Al3As4In in Amm2, orthorhombic by HSE => calculated minimum direct band gap 1.962 eV
As2Ga3In3P4 in P3m1, trigonal by r2SCAN0 => calculated minimum direct band gap 1.871 eV
Mg2O8PbSnZn2 in C2/m, monoclinic by r2SCAN+rVV10 => calculated minimum direct band gap 1.958 eV
F4H2Hg in C2/m, monoclinic, under 6 GPa by PBE0 => calculated minimum direct band gap 5.309 eV
CsCuK4O2Se in P4/mmm, tetragonal, [001] axis strained uniaxially by +0.75% by GGA-PBEsol => calculated minimum direct band gap 1.160 eV
AlBN2 in Cm, monoclinic, under 4.5 GPa by optB88-vdW => calculated minimum direct band gap 3.580 eV
Ag2InAlSeS3 in P1 by GGA-PBEsol => calculated minimum direct band gap 0.848 eV
AlN2Sc in I4_1/amd, tetragonal, under 4 GPa by HSE => calculated minimum direct band gap 2.193 eV
chalcopyrite AgInTe2, [110] axis strained uniaxially by +1.5% by HSE => calculated minimum direct band gap 0.962 eV, energy relative to the unstrained structure 0.949 meV per atom, σ (uniaxial, tension positive) 0.596 GPa [measured: unstrained AgInTe2 (I-42d): smallest direct gap = 1.12 eV (300 K, absorption)]
r-BN, [11-20] axis strained uniaxially by +2% by sX-LDA => calculated minimum direct band gap 5.797 eV [measured: BN (hexagonal (h-BN), P63/mmc): smallest direct gap = 6.4 eV (film, 300 K, photocurrent spectroscopy)]
KHI2 in C2/c by r²SCAN => calculated minimum direct band gap 4.569 eV
AgAsSr2 in Fm-3m, cubic, same cell size and shape as Ba2AgAs by BEEF-vdW => calculated minimum direct band gap 0.164 eV
LiK2BiCl6 in R3, on the lattice of LiAg2BiCl6 by HSE => calculated minimum direct band gap 5.040 eV
Y3Sc2InN6 in C2/m, +3.6% uniaxial strain along [010], other dimensions held by TPSSh => calculated minimum direct band gap 1.368 eV
KLiMoO4 in I-4, tetragonal, same cell size and shape as LiAgMoO4 by HSE => calculated minimum direct band gap 6.131 eV
Ag2PbS2Se2Sn in C2, monoclinic by GGA-PBEsol => calculated minimum direct band gap 0.782 eV
CdO2Rb2 in Ibam, orthorhombic by r2SCANh => calculated minimum direct band gap 2.556 eV
antifluorite Li2Te in Fm-3m, cubic by r2SCAN+D3(BJ) => calculated minimum direct band gap 3.970 eV
AlBiF6 in R-3, rhombohedral by GGA-PBEsol => calculated minimum direct band gap 5.486 eV
NaSr2InI2Br4 in P1, at 0.5 GPa by r²SCAN => calculated minimum direct band gap 3.647 eV
AsNiSc in F-43m, cubic by r2SCAN0 => calculated minimum direct band gap 2.223 eV
Rb2ZrCl6 in R-3 by HSE => calculated minimum direct band gap 5.032 eV
CsNa2RbS2 in P4mm, tetragonal by HSE => calculated minimum direct band gap 3.438 eV
Ag2CdGeTe2Se2 in C2 by BLYP+D3(BJ) => calculated minimum direct band gap 0.455 eV